Computed values

Q: What does optB88-vdW give for Ti2TaMo6 intermetallic in C2/m, monoclinic (remark: doubtful: it includes the strain energy of another functional's geometry)?
A: The energy of formation is -0.1 eV per atom.

Q: What does DFT-r2SCAN give for a neutral Rh monovacancy (V_Rh) in CrRh2Se4 (chromium rhodium selenide) in P-1, triclinic (28-atom host supercell, chemical potentials taken from the elemental phases)?
A: The defect formation energy is 0.6 eV.

Q: What does DFT-r2SCAN give for a neutral Ti-on-Nb antisite (Ti_Nb) in TiNbWRu intermetallic in Pmmm, orthorhombic (32-atom host supercell, chemical potentials taken from the elemental phases)?
A: The defect formation energy is -0.2 eV.

Q: What does DFT-HSE06 give for I incorporated on the Se sublattice (I_Se) in zinc-blende beryllium selenide (x_I = 6.25%) (remark: doubtful)?
A: The net spin moment of the cell is 0.250 μB and the largest spin moment on one atom is 0.009 μB.

Q: What does DFT-r2SCAN give for a neutral Ta vacancy in Fr2TlTaO4 in Imm2 (32-atom cell)?
A: The net spin moment of the cell is 5 μB and the largest spin moment on one atom is 1.457 μB.

Task: estimate the DFT-r2SCAN result for LaYGeSe in R3m.
Answer: density of states within about 0.2 eV of the Fermi level 0.180 states/eV per atom and mean Fermi velocity 3.751 10⁵ m/s

Q: What does DFT-HSE06 give for vanadium incorporated on the W sublattice in Mg3WO6 (magnesium tungsten oxide) in P21/c, monoclinic (1/4 substitution)?
A: The computed widest gap near the Fermi level is 2.670 eV, the computed gap between filled and empty levels is 0.660 eV, the net spin moment of the cell is 1 μB and the largest spin moment on one atom is 0.266 μB.

Task: estimate the DFT-HSE06 result for the (100) facet of Au2Ag intermetallic in Cmcm, orthorhombic (8.2 Å thick film) (remark: doubtful: it includes the strain energy of another functional's geometry).
Answer: surface energy 0.9 J/m²

Task: estimate the DFT-HSE06 result for Pd2TeSe6 in P-31m, trigonal.
Answer: density of states within about 0.4 eV of the Fermi level 0.365 states/eV per atom

Q: What does HISS give for Sc4Al2As5Se in P1, triclinic?
A: The volume is 20 Å³ per atom.

Task: estimate the rVV10 result for a sheet of Co2Te2ClBr in Pmm2 (2 layers).
Answer: density of states within about 0.2 eV of the Fermi level 0.453 states/eV per atom and largest spin moment on one atom 0.235 μB

Task: estimate the DFT-r2SCAN result for the (110) surface of Sc2InAlN4 in P4mm (8.9 Å film).
Answer: electron affinity 2.7 eV

Task: estimate the DFT-PBEsol result for W incorporated on the Cr sublattice (W_Cr) in CrPtPdNi intermetallic in F222, orthorhombic (1/8 substitution).
Answer: lattice constant a 5.343 Å, lattice constant b 5.345 Å, lattice constant c 7.385 Å, mean distance from the doped site to its 12 nearest neighbours 2.651 Å and change in volume per atom 0.835 %

Q: What does DFT-PBEsol give for gallium(III) arsenide in P42/mnm, tetragonal?
A: The volume is 24 Å³ per atom.
In experiments on GaAs (F-43m), the volume is 22.59 Å³/atom (diffraction).

Q: What does r2SCAN+D3(BJ)-ATM+SOC give for In incorporated on the Ge sublattice (In_Ge) in Mg2Ge2PAs3 in C2, monoclinic (1/8 substitution) (remark: doubtful: it includes the strain energy of another functional's geometry)?
A: The substitution energy is 0.4 eV.

Q: What does PET-OMat-S (machine-learned potential) give for BaSr3Rh4Co4Sn8 in I4mm, tetragonal?
A: The bulk modulus is 78 GPa.

Q: What does HSE12s give for Al incorporated on the Mg sublattice (Al_Mg) (next to 2 Ag, 1 Au, 5 La and 4 Mg) in Mg4La2AuAg intermetallic in Amm2, orthorhombic (1/16 substitution)?
A: The density of states within about 0.4 eV of the Fermi level is 0.529 states/eV per atom.

Q: What does mBEEF give for a neutral interstitial H atom (H_i) in Ta13W3 intermetallic in Amm2, orthorhombic (32-atom simulation cell, W-rich chemical potentials) (remark: doubtful: it includes the strain energy of another functional's geometry)?
A: The defect formation energy is -0.4 eV.

Task: estimate the DFT-HSE06 result for Cs2Rb2RhO4 (cesium rubidium rhodium oxide) in Cm, monoclinic.
Answer: energy of formation -1.1 eV per atom

Task: estimate the DFT-r2SCAN result for ZrPdIn5 intermetallic in P4/mmm, tetragonal.
Answer: lattice constant a 4.652 Å and lattice constant c 7.168 Å

Task: estimate the DFT-r2SCAN result for ordered GeS0.25Se0.75 in Pm, monoclinic (remark: doubtful: it includes the strain energy of another functional's geometry).
Answer: energy of formation -0.2 eV per atom

Task: estimate the DFT-HSE06 result for the (001) facet of HfVGe (hafnium vanadium germanide) in P4/nmm, tetragonal (21.6 Å thick film).
Answer: work function 2.6 eV

Task: estimate the DFT-r2SCAN result for a neutral Te monovacancy (V_Te) (site 3 of 3) in Pb7SeTe6 in I4/mmm, tetragonal (28-atom host supercell, chemical potentials taken from the elemental phases).
Answer: defect formation energy 1.9 eV

Task: estimate the DFT (LDA) result for Ge3C in Imm2, orthorhombic.
Answer: density of states within about 0.4 eV of the Fermi level 0.121 states/eV per atom and energy of mixing from Ge and C in the P63/mmc structure 426.9 meV/atom

Task: estimate the r2SCAN+SOC result for Cs2NaMnH6 (cesium sodium manganese hydride) in P-3m1, trigonal.
Answer: largest spin moment on one atom 2.092 μB and largest orbital moment on one atom, in size 0.017 μB

Q: What does DFT-r2SCAN give for a (101)-oriented film of tungsten digermanide (thickness ≈ 12 Å, Al substituted for the outermost Ge)?
A: The density of states within about 0.2 eV of the Fermi level is 0.501 states/eV per atom.

Q: What does DFT-PBEsol give for Ba2Ca2Sn2AsP3 in Cm?
A: The volume is 28 Å³ per atom.

Task: estimate the MACE-MPA-0 (machine-learned potential) result for NiCuSn2 intermetallic in P-3m1, trigonal.
Answer: energy of formation -0.1 eV per atom

Q: What does OFR2 give for Sc4PdNi2Cu intermetallic in R-3m, rhombohedral?
A: The density of states within about 0.4 eV of the Fermi level is 0.683 states/eV per atom.

Q: What does DFT-PBEsol give for a neutral Se-on-Te antisite (Se_Te) (3-fold site) in a sheet of Te2Se (periodic cell with 48 atoms) (remark: doubtful)?
A: The ionization potential is 5.7 eV.

Task: estimate the HSE12 result for RbKCd2As2 in P-3m1.
Answer: computed widest gap near the Fermi level 0.736 eV and computed gap between filled and empty levels 0.736 eV

Q: What does DFT (LDA) give for the (110) facet of Mn3Pt2Ni5 intermetallic in Pmmm, orthorhombic (8.4 Å thick film)?
A: The net moment is 1.4 μB per atom.